Q: What does DFT-r2SCAN give for Ag2HgI3Cl in P1?
A: The total magnetic moment per atom is 0.00 μ_B/atom.

Task: estimate the r²SCAN+rVV10 result for Bi2HgCs6 in #225.
Answer: volume per atom 50.9 A^3/atom

Q: What does DFT-r2SCAN give for CdK2Ge2F12 in #81 (gap: G0W0, wavelength: 193, thickness: 500)?
A: The computed Kane energy EP of the lowest direct interband transition is 0.00 eV.

Q: What does a constant relaxation time in r²SCAN give for Tl2SiCl6 in #225 (temperature: 600, doping: 21)?
A: The Seebeck coefficient at 600 K and a hole concentration of 10²¹ cm⁻³ in the constant relaxation time approximation is 125 μV/K.

Task: estimate the DFT-HSE06 result for K2MoO6Te in #160.
Answer: computed minimum direct band gap 4.08 eV

Q: What does r²SCAN+rVV10 give for AgLiNa2Te2 in #72?
A: The volume per atom is 27.1 A^3/atom.

Q: What does DFT-r2SCAN give for ZnKP in #194?
A: The computed E_gap is 1.33 eV.

Task: estimate the DFT-r2SCAN result for NiCa2H6 in #225.
Answer: total magnetic moment per atom 0.00 μ_B/atom

Q: What does r²SCAN+D4 give for LaSbTe in Pnma?
A: The density ρ is 6.84 g/cm3, the formation energy with respect to competing phases is -95 meV per atom and the density of states at the Fermi level is 0.05 per eV per atom.

Q: What does DD-r²SCANH with spin-orbit coupling give for PtNa2S2 in #12?
A: The DD-r²SCANH direct–fundamental gap difference Eg,dir − Eg is 0.70 eV.

Q: What does DFT-PBEsol give for Cu2Ca2K in #187?
A: The density ρ is 2.48 g/cm3 and the density of states at the Fermi level is 0.57 per eV per atom.

Q: What does r²SCAN with independent particles and HSE06's gap, at 589 nm give for Cs2SnF6 (cesium hexafluorostannate) in #164?
A: The birefringence at 589 nm (if below the direct band gap) is 0.013 and the index of refraction at λ = 589 nm (if hν is below the direct bandgap) is 1.50.

Task: estimate the DFT-r2SCAN result for Pd3Sr4LiH12 in #123.
Answer: total magnetic moment per atom 0.00 μ_B/atom

Task: estimate the r²SCAN+rVV10 result for InGa3O6 in Cm.
Answer: lowest optical phonon frequency 89 cm^-1, maximum phonon frequency ω_max at Γ (with NAC) 783 cm^-1 and combined spectral width of the hyperbolic regions 451 cm^-1

Q: What does PBEsol, harmonic give for ZnCuPt2 in #123 (element: Zn)?
A: The one-dimensional root mean square displacement of zinc atoms at 298 K (PBEsol) is 0.081 angstrom.

Q: What does phonons alone in r²SCAN, at 300 K give for D03 Mg3Y in #225?
A: The electron mean free path λ at room temperature (r2SCAN) is 11.8 nm.

Task: estimate the DFT-PBEsol result for ZrW3Tc4 in Im-3m.
Answer: density ρ 13.99 g/cm3 and density of states at the Fermi level 0.68 per eV per atom

Q: What does PBEsol, from the optical spectrum give for Pt2CaNaP2 in #187 (wavelength: 633, thickness: 10)?
A: The free-carrier plasma frequency ωp is 5.74 eV.

Task: estimate the r²SCAN, from the Fermi surface result for Au2Sr3Te2 in #166.
Answer: mean plasma frequency 2.51 eV

Q: What does DFT-PBEsol give for RuLaN2 in #123?
A: The total magnetic moment per atom is 0.00 μ_B/atom.

Q: What does DFT-PBEsol give for ThPd2Be2 in I4/mmm?
A: The computed E_gap is 0.00 eV.

Task: estimate the DFT-r2SCAN result for tetragonal STO in #140.
Answer: average electron effective mass 0.71 m_0
Measurements on SrTiO3 (I4/mcm) find an electron mass of 1.5 m_e (single crystal, quantum oscillations).

Task: estimate the DFT-r2SCAN result for Al3Cu6Sr2Ba in #164.
Answer: bandwidth of hyperbolic dispersion 0.00 eV, metric chroma (C*) 13, lightness index L* 83, colour coordinate a* -4, b* value 12 and minimum plasma energy over polarizations 2.08 eV

Task: estimate the DFT-r2SCAN result for Sr5Hg2Si in I4/mcm.
Answer: total magnetic moment per atom 0.17 μ_B/atom